Computed values

| Compound | Space group | Case | Theory | Remark | Result | experiment |
|---|---|---|---|---|---|---|
| SrPbCu4O4 | I-4m2 | - | HSE06 | - | calculated band gap 2.45 eV | - |
| orthorhombic InAl₃N₄ | Amm2, No. 38 | uniaxial strain ∥ [100]: -2.4%, transverse dimensions constant | HSE06 | - | calculated band gap 3.16 eV | - |
| half-Heusler ZrIrSb | - | lattice fixed to that of ZrIrBi | HSE06 | - | calculated smallest direct gap 1.922 eV | unstrained ZrIrSb (F-43m): smallest direct gap = 1.9 eV (powder, diffuse reflectance) |
| hexagonal YZr₃ | P6₃/mmc, No. 194 | - | r²SCAN | - | lattice constant a 6.698 Å; lattice constant c 5.225 Å; density 5.932 g/cm³; mean distance to the nearest neighbour 3.230 Å | - |
| SrCdSi | P63/mmc | - | BEEF-vdW | without LO-TO splitting | top optical phonon 260 cm-1 | - |
| tetragonal Ag₂ScBO₄ | I4̄, No. 82 | applied [100]–[001] shear of +2.4% | r²SCAN | - | calculated band gap 1.28 eV | - |
| tetragonal LaPdIn₃ | I4mm, No. 107 | - | GGA-PBEsol | - | elastic constant C33 104.0 GPa; elastic constant C44 19.97 GPa; Drude plasma energy (mean over directions) 4.534 eV; Drude plasma energy (in the basal plane) 4.679 eV; Drude plasma energy (along c) 4.228 eV; resistivity times mean free path, ρλ (mean over directions) 15.61 10⁻¹⁶ Ω m² | - |
| hexagonal Li₂Be₂PAs | P6̄m2, No. 187 | - | r²SCAN | - | hole mass (harmonic mean over directions) 0.373 m_e | - |